Simulation summary

- Zn4SeTe3 in P-43m, Al substituting for Zn, 1 in 16: HSE06 hybrid DFT theoretical largest spacing between adjacent energy levels near the Fermi level 1.882 eV, theoretical occupied-unoccupied gap 0.000 eV
- Sr$_{2}$La$_{2}$O$_{5}$ in Cmce: DFT (PBEsol) B$_{0}$ 111 GPa
- Ca$_{2}$Ru$_{3}$CoB$_{4}$ in P$\bar{4}$m2, N$_\text{B}$ center (next to 4 Ru), 1 in 16: optB88-vdW (remark: doubtful: it includes the strain energy of another functional's geometry) energy of substitution 0.2 eV
- MnRuNiGa in F-43m, neutral Ru-on-Ga antisite, 32-atom cell: r2SCAN meta-GGA near-Fermi-level density of states (DOS, window half-width ≈ 0.4 eV) 0.479 states/eV per atom, spin polarization near the Fermi level 59.85 %, cell spin magnetic moment 37.02 μB, maximum spin magnetic moment on a single atom 3.613 μB
- Zr3PtCu2Al3 in P-62m, (10-10) surface, 22.7 Å film: DFT (PBEsol) specific surface energy 2.3 J/m²
- double perovskite La$_{2}$NiTiO$_{6}$: WC maximum spin magnetic moment on a single atom 1.539 μB; vs experimental value: ordered moment 2.05 μB (for Ni, 1.5 K, neutron powder diffraction)
- MoCrAs$_{4}$ in Cm: rMS-RPBEl near-Fermi-level density of states (DOS, window half-width ≈ 0.4 eV) 0.444 states/eV per atom
- SnGe$_{11}$ in Pmm2, neutral Sn$_\text{Ge}$ center (site 5 of 7), 24-atom cell, Ge-rich: BLYP (remark: doubtful: it includes the strain energy of another functional's geometry) E$_{form}$ -0.3 eV
- WMoCr in P3m1, neutral Cr vacancy (next to 3 Cr, 5 Mo and 6 W), 36-atom cell, from the pure elements: DFT (PBEsol) E$_{form}$ 2.9 eV
- LuInI$_{6}$ in C2, atomically thin sheet, 1 layer: PBEsol+D3 electron band mass 0.85 mₑ
- CuAl2-type Ta$_{2}$Ni: mBEEF volume 15 Å3/atom; vs experimental value: volume 15.55 Å³/atom (diffraction)
- Sc4Pd2AuAg in R-3m, neutral Sc-on-Ag antisite, 32-atom cell, from the pure elements: SevenNet-0 (machine-learned potential) E$_{form}$ 0.6 eV